First-principles data

When CsScSnSe3 in Cmcm is calculated with r2SCAN+rVV10, the magnetic moment is 0.00 μB per atom. We ran DFT-r2SCAN on Na2ZnH4 in P21/m and found that its magnetic moment is 0.00 μB per atom. We ran r2SCAN+rVV10 on NaLiGeS3 in Cc and found that its magnetic moment is 0.00 μB per atom. We ran DFT-PBE on cubic SnNi4Lu in No. 216 and found that its magnetic moment is 0.00 μB per atom. When LaO2 in Pa-3 is calculated with DFT-PBE, the magnetic moment is 0.33 μB per atom. We ran DFT-r2SCAN on Ta2Ru in I4/mmm and found that its magnetic moment is 0.07 μB per atom. We ran DFT-r2SCAN on tetragonal Bi2YbO4Cl in No. 123 and found that its magnetic moment is 0.00 μB per atom. As measured, it has a saturation moment per atom of 0.225 μB (tetragonal P4/mmm, powder, in a saturating field, 0.4 K, isothermal magnetization up to 70 kOe). We ran DFT-HSE06 on monoclinic Li2BO2 in No. 12 and found that its magnetic moment is 0.00 μB per atom. We ran DFT-r2SCAN on rhombohedral NiNaS2 in No. 160 and found that its magnetic moment is 0.25 μB per atom. When BaZrN2 in P4/nmm is calculated with r2SCAN+rVV10, the magnetic moment is 0.00 μB per atom. We ran DFT-PBE on orthorhombic AgNaTe in No. 62 and found that its magnetic moment is 0.00 μB per atom. We ran DFT-r2SCAN on Li2CoOSe in Pmc21 and found that its magnetic moment is 0.00 μB per atom. We ran DFT-r2SCAN on orthorhombic BiMgNa in No. 62 and found that its magnetic moment is 0.00 μB per atom. When Zn2(PO4)(OH) in Pnnm is calculated with r2SCAN+rVV10, the magnetic moment is 0.00 μB per atom. When orthorhombic Bi2SrBaCs2 in No. 31 is calculated with r2SCAN+rVV10, the magnetic moment is 0.00 μB per atom. When Co6PdPt in Fm-3m is calculated with DFT-r2SCAN, the magnetic moment is 1.58 μB per atom.